Within PBEsol, a substitutional As impurity at the P site in SrZn2P2 (space group P-3m1) (sublattice concentration 1/12) is found to have a substitution energy of 0.16 eV. Within PBE, PtPdCo2Ge4 (space group Pm) is found to have a mean density of states in a window of roughly ±0.4 eV centred on EF of 0.385 states/eV per atom. Within SCAN, B1 ThAs is found to have a mean atomic volume of 26.9 Å³/atom. Measurements on ThAs (Fm-3m) find a volume of 26.62 Å³/atom (diffraction). A (110) slab of sphalerite (ZnS) (7.6 Å thick film) was studied in PBE, where its electron affinity (EA) equals 3.48 eV. Experiment gives it an electron affinity of 3.8 eV ((110) face, photoemission ionisation energy minus band gap). A neutral vacant In site (next to 1 In and 3 Se) in In3GaSe3S (space group P3m1) (32-site supercell) was studied in r2SCAN+D3(BJ), where its average displacement of first-nearest-neighbor atoms away from the defect site equals -0.768 Å and its maximum host-atom displacement Δr_max equals 1.250 Å. Within revPBE, a substitutional Ni impurity at the Pt site in PtCu2 (space group Immm) (20% Ni doping) is found to have a mean density of states in a window of roughly ±0.4 eV centred on EF of 0.539 states/eV per atom. InAl3N4 (space group P3m1) was studied in PBEsol, where its lattice parameter a equals 3.211 Å and its length of lattice vector c equals 10.47 Å. Within PET-OMat-S (machine-learned potential), As substituting for Si (next to 1 Ge and 3 Si) in GeSi3 (space group P-6m2) (1 in 24) is found to have a substitution energy of 0.29 eV.